HSE06 run on V2Os in P-3m1 (remark: without LO-TO splitting) finished: top zone-centre optical mode = 313 cm⁻¹
HSE06+D3(BJ) run on NbZrS3Te in No. 156 (remark: without LO-TO splitting) finished: top zone-centre optical mode = 385 cm⁻¹
PBEsol run on scheelite-type YVO4 in No. 88, uniaxial strain ∥ [001]: +2% (remark: without LO-TO splitting) finished: top zone-centre optical mode = 831 cm⁻¹; vs experiment: unstrained YVO4 (I41/a): highest zone-centre phonon = 828 cm⁻¹ (Raman scattering)
LDA run on zinc-blende CdS in F-43m (remark: without LO-TO splitting) finished: top zone-centre optical mode = 246 cm⁻¹; vs experiment: CdS (F-43m): highest zone-centre phonon = 246 cm⁻¹ (film, 4.1 nm, 100 K, in situ resonant Raman)
LDA run on chalcopyrite ZnGeAs2 in I-42d, -3% uniaxial strain along [100] (remark: without LO-TO splitting) finished: top zone-centre optical mode = 279 cm⁻¹; vs experiment: unstrained ZnGeAs2 (I-42d): highest zone-centre phonon = 276 cm⁻¹ (room-temperature micro-Raman)
PBEsol run on Mg2Ga in P4/nmm (remark: without LO-TO splitting) finished: top zone-centre optical mode = 309 cm⁻¹
rVV10 run on ordered Sr0.5Ca0.5I2 in No. 10, -2% (100) biaxial strain (remark: without LO-TO splitting) finished: top zone-centre optical mode = 194 cm⁻¹
SevenNet-0 (machine-learned potential) run on Cd3Be3S5Te in No. 156 (remark: without LO-TO splitting) finished: top zone-centre optical mode = 665 cm⁻¹
r2SCAN run on BaSrAsSbO6 in Cm (remark: without LO-TO splitting) finished: top zone-centre optical mode = 692 cm⁻¹
SevenNet-l3i5 (machine-learned potential) run on BaSrCuZn in R3m (remark: without LO-TO splitting) finished: top zone-centre optical mode = 182 cm⁻¹
r2SCAN run on wolframite-type MgWO4, +2% (001) biaxial strain (remark: without LO-TO splitting) finished: top zone-centre optical mode = 904 cm⁻¹; vs experiment: unstrained MgWO4 (wolframite, P2/c): highest zone-centre phonon = 916.8 cm⁻¹ (single crystal, Raman scattering)
LDA run on HfRuNiSi2 in No. 119 (remark: without LO-TO splitting) finished: top zone-centre optical mode = 562 cm⁻¹
vdW-DF2 run on VPtAl2 in No. 123 (remark: without LO-TO splitting) finished: top zone-centre optical mode = 327 cm⁻¹
rigid-ion Morse (force field) run on Zr3GeO8 in No. 215 (remark: without LO-TO splitting) finished: top zone-centre optical mode = 901 cm⁻¹
rigid-ion Morse (force field) run on Sr2SnO4 in Cmce, at 2.5 GPa (remark: doubtful; without LO-TO splitting) finished: top zone-centre optical mode = 900 cm⁻¹
PBEsol run on MgAg2SiSe4 in No. 121, uniaxial strain ∥ [001]: -1.5% (remark: without LO-TO splitting) finished: top zone-centre optical mode = 400 cm⁻¹
MACE-MPA-0 (machine-learned potential) run on full-Heusler TiFe2Ge in No. 225 (remark: without LO-TO splitting) finished: top zone-centre optical mode = 270 cm⁻¹
CAM-B3LYP+SOC run on HfThBr8 in No. 119 (remark: without LO-TO splitting) finished: top zone-centre optical mode = 217 cm⁻¹
PBEsol run on Sc4In2AlN7 in No. 160 (remark: without LO-TO splitting) finished: top zone-centre optical mode = 661 cm⁻¹
r2SCAN run on Ba2AlSbO6 in No. 225 (remark: without LO-TO splitting) finished: top zone-centre optical mode = 721 cm⁻¹
r²SCAN+D4 run on In2O3 in No. 60 (remark: without LO-TO splitting) finished: top zone-centre optical mode = 625 cm⁻¹; vs experiment: In2O3 (cubic bixbyite, Ia-3): highest zone-centre phonon = 628 cm⁻¹ (powder, 300 K, Raman scattering)
PET-OMat-S+D3(BJ) (machine-learned potential) run on KNaS in No. 129 (remark: without LO-TO splitting) finished: top zone-centre optical mode = 210 cm⁻¹
PET-OMat-S (machine-learned potential) run on Hf4CoAl in No. 97 (remark: without LO-TO splitting) finished: top zone-centre optical mode = 341 cm⁻¹
PBEsol run on Ti2Zr4B3C in No. 5, at the lattice parameters of Hf2Zr4B3C (remark: without LO-TO splitting) finished: top zone-centre optical mode = 538 cm⁻¹
PBEsol run on Hg2Be3S5 in No. 160 (remark: without LO-TO splitting) finished: top zone-centre optical mode = 641 cm⁻¹
SevenNet-0+D3(BJ) (machine-learned potential) run on LiAlS2O8 in C2/m (remark: without LO-TO splitting) finished: top zone-centre optical mode = 1263 cm⁻¹
vdW-DF2 run on NaInTe2 in No. 166 (remark: without LO-TO splitting) finished: top zone-centre optical mode = 159 cm⁻¹
LDA run on wurtzite InSb, uniaxial strain ∥ [0001]: +0.75% (remark: without LO-TO splitting) finished: top zone-centre optical mode = 182 cm⁻¹; vs experiment: unstrained InSb (zincblende, F-43m): highest zone-centre phonon = 179.6 cm⁻¹ (300 K, polarized micro-Raman)
rVV10 run on HgCN2 in No. 14, uniaxial strain ∥ [001]: +1.2% (remark: without LO-TO splitting) finished: top zone-centre optical mode = 2024 cm⁻¹
MACE-MPA-0 (machine-learned potential) run on BaNiBiO6 in P312 (remark: without LO-TO splitting) finished: top zone-centre optical mode = 572 cm⁻¹
optB88-vdW run on AgGa3As2Se2 in P-4m2 (remark: without LO-TO splitting) finished: top zone-centre optical mode = 263 cm⁻¹
optB88-vdW run on Al3BN2P2 in No. 115, +2.4% (001) biaxial strain (remark: without LO-TO splitting) finished: top zone-centre optical mode = 682 cm⁻¹